Simulation summary

Q: What does DFT-PBEsol give for the Cu-Ag-In compound CuAg4In3 (P-6m2) (on the lattice of AuAg4In3)?
A: The calculated E_gap is 0.00 eV.

Q: What does DFT-r2SCAN give for the indium aluminum arsenide In5Al2As7 (R3m)?
A: The calculated E_gap is 0.58 eV.

As measured, Ga0.25Al0.75As (alloy, F-43m) has a band gap of 2.0 eV (300 K, indirect, Schottky barrier photoresponse).
Q: What does HSE06@PBE give for GaAl3As4 (I-42m)?
A: The calculated E_gap is 2.08 eV.

Task: estimate the DFT (LDA) result for SiSnTe3 (P-31m).
Answer: calculated E_gap 0.00 eV

Task: estimate the MS2 result for AgAuZnGeSe4 (I-4).
Answer: calculated E_gap 0.00 eV

Q: What does B3LYP give for the lutetium selenide LuSe2 (C2/m)?
A: The calculated E_gap is 2.71 eV.

Q: What does DFT-HSE06 give for the barium hafnium sulfide Ba2HfS4 (I4/mmm)?
A: The calculated E_gap is 1.61 eV.

Q: What does DFT-HSE06 give for the Sc-Pt-Cu compound ScPtCu (I4mm)?
A: The calculated E_gap is 0.00 eV.

Task: estimate the OFR2 result for the titanium ruthenium carbide Ti2Ru2C3 (C2/m).
Answer: calculated E_gap 0.00 eV

Task: estimate the DFT-HSE06 result for the calcium platinum oxide Ca2PtO4 (Cmmm).
Answer: calculated E_gap 3.13 eV

Q: What does TASK give for CaClO2Sb (P2_1/m) (-1% biaxial strain in the (001) plane)?
A: The calculated E_gap is 4.65 eV.

Q: What does r²SCAN+SOC give for the scandium gold antimonide ScAu2Sb (I4/mmm)?
A: The calculated E_gap is 0.00 eV.

When FeS (hexagonal troilite, P-62c) is measured, the band gap is 0.04 eV.
Task: estimate the HSEsol result for FeS (P63/mmc) (remark: doubtful).
Answer: calculated E_gap 0.65 eV

Task: estimate the rev-vdW-DF2 result for AlAs4In4Sb (R3m).
Answer: calculated E_gap 0.00 eV

Task: estimate the RS-DDH result for CN (Pnnm).
Answer: calculated E_gap 5.55 eV

Q: What does DFT-HSE06 give for ordered Ba0.75Ca0.25O (Cmmm) (on the lattice of Sr3CaO4)?
A: The calculated E_gap is 2.31 eV.

Q: What does DFT-r2SCAN give for La2MgO6Si (I4/m) (+2.4% biaxial strain in the (001) plane, other dimensions held)?
A: The calculated E_gap is 4.11 eV.

In the lab, unstrained CuO2Sr (phase not stated) shows an optical gap of 1.8 eV.
Q: What does DFT (LDA) give for infinite-layer CuO2Sr (+3.6% uniaxial strain along [110], other dimensions held)?
A: The calculated E_gap is 0.00 eV.

Measurements on KYS2 (R-3m) find a band gap of 4.01 eV (doped, band edge in photoluminescence excitation).
Q: What does DFT-HSE06 give for KYS2 (P-3m1) (on the lattice of KBiS2)?
A: The calculated E_gap is 3.56 eV.

Task: estimate the M11 result for the cadmium mercury zinc telluride Cd2HgZnTe4 (Cm).
Answer: calculated E_gap 5.34 eV

In experiments on unstrained GeHg2Te4 (I-4), the band gap is 0.4 eV (polycrystal, Goldsmid-Sharp estimate from the measured Seebeck maximum).
Q: What does DFT-HSE06 give for GeHg2Te4 (I-4) (+3.38% shear strain between [001] and [100])?
A: The calculated E_gap is 0.79 eV.

Q: What does DFT-HSE06 give for the magnesium rhodium palladium boride MgRh2PdB (P4/mmm)?
A: The calculated E_gap is 0.00 eV.

As measured, unstrained TlInTe2 (I4/mcm) has a band gap of 0.86 eV (indirect).
Task: estimate the vdW-DF3-opt1 result for the thallium indium telluride TlInTe2 (I-4m2) (on the lattice of CsInTe2).
Answer: calculated E_gap 0.30 eV

Task: estimate the DFT-HSE06 result for CO3Sr (R3m) (-0.75% biaxial strain in the (11-20) plane).
Answer: calculated E_gap 6.30 eV